Computed values

According to HSE06 hybrid DFT, Cu2HgSnSe2Te2 in Fmm2 (+1% uniaxial strain along [010], other dimensions held) has a strain-induced change in total energy of 0.714 meV atom⁻¹ and a uniaxial tensile stress (negative in compression) of 0.826 GPa.
At the DFT (PBEsol) level, Ag2Zn2TeO6 in C2/m (at 8 GPa) shows a lowest optical phonon frequency at Γ (imaginary shown as negative) of 47.42 cm⁻¹.
According to r2SCAN meta-GGA, CaCuGaAl2 in I4mm has an intrinsic resistivity at 300 K of 9.1 μΩ·cm.
At the HSE06 hybrid DFT level, Mn2Bi in #129 (remark: not the ground state) shows a c13 of 35.14 GPa, a c33 of 98.17 GPa, a c44 of 13.23 GPa, a highest spin magnetic moment among all atomic sites of 4.541 Bohr magnetons, a Hill-averaged Poisson ratio of 0.314 and a longitudinal wave velocity of the polycrystalline aggregate of 3.231 km/s.
At the HSE06 hybrid DFT level, beta-PdCu (at 4 GPa) shows a mean atomic volume of 13.2 Å^3/atom. Experimentally, PdCu (Pm-3m) at ambient pressure has a volume of 13.34 Å³/atom (diffraction).
According to BLYP, Rh3CuNi4 in #123 has a magnetization M of 0.22 μ_B/atom.
At the HSE06 hybrid DFT level, NaGaAs in #12 (strained +1.12% in shear between [001] and [010]) shows a mean nearest-neighbor separation of 2.661 Å, a shortest Ga–X distance (X in the first shell) of 2.516 Å and a d_max from Ga to its first coordination shell of 2.612 Å.
According to PBE0, rock-salt calcium monotelluride in #225 ((110) plane strained biaxially by +4.5%) has a calculated lowest direct bandgap of 3.653 eV.
At the DFT (PBEsol) level, LaRhGe in #187 shows a lowest optical phonon frequency at Γ (imaginary shown as negative) of 92.21 cm⁻¹.
At the PET-MAD-S 1.6 (machine-learned potential) level, AgInTe2 in I-42d shows a lowest optical phonon frequency at Γ (imaginary shown as negative) of 27.14 cm⁻¹.
At the HSE06+D3(BJ) level, Cu2SnCl6 in #146 ((0001) plane strained biaxially by +3%) shows a calculated energy gap of 2.38 eV.
According to HSE06 hybrid DFT, TaIrAu in #44 has an E_form of -0.41 eV atom⁻¹.
According to SevenNet-0 (machine-learned potential), Cd2Pb2SSe3 in #156 has a mean atomic volume of 33.2 Å^3/atom.
At the SCAN level, Rb4Li4TeSe3 in #107 (remark: doubtful: it includes the strain energy of another functional's geometry) shows an E_form of -1.33 eV atom⁻¹.
According to DFT-LDA, BiSBr (bismuth thiobromide) in #11 ((100) plane strained biaxially by +0.8%) has a calculated energy gap of 1.28 eV. Experiment gives unstrained BiSBr (Pnma) an optical gap of 1.96 eV (optical absorption).
According to r2SCAN meta-GGA, Fr2NaScBr2Cl4 in I4/mmm has an E_form of -2.29 eV atom⁻¹.
According to DFT (PBEsol), Pb2GaNbO6 in I4/m has a lowest optical phonon frequency at Γ (imaginary shown as negative) of -50.96 cm⁻¹, a mean clamped-ion dielectric constant of 6.962, a long-wavelength index of refraction (isotropic average) of 2.639 and a birefringence Δn (ne − no) of 0.008.
According to HSE06 hybrid DFT, GaAl3N3As in #156 (in the GaAl3N3Sb lattice) has a calculated energy gap of 0.00 eV.
According to r2SCAN0, RbCN in #59 has a calculated energy gap of 7.96 eV.
According to DFT (PBEsol), Mg2Zr3O8 in C2/m has an E_form of -3.12 eV atom⁻¹.
According to BEEF-vdW, TiMo5Si4 in #123 has a mean atomic volume of 14.6 Å^3/atom.
According to HSE06 hybrid DFT, ScInSe2 in #194 ((0001) plane strained biaxially by -2%) has a lowest optical phonon frequency at Γ (imaginary shown as negative) of 36.40 cm⁻¹.
According to DFT (PBEsol), PdAu in #166 has a N(E) within ~0.2 eV of EF of 0.697 states/eV per atom, a mean magnitude of the group velocity on the Fermi surface of 4.840 10⁵ m/s, a Drude plasma energy ħω_p averaged over directions of 6.124 eV, an intraband plasma energy for polarisation parallel to the basal plane of 6.231 eV, a free-carrier plasma energy in the c direction of 5.903 eV and a ρ × λ (directional average) of 8.951 10⁻¹⁶ Ω m².
According to r2SCAN meta-GGA, ZrPd2Au in #139 has an E_form of -0.76 eV atom⁻¹.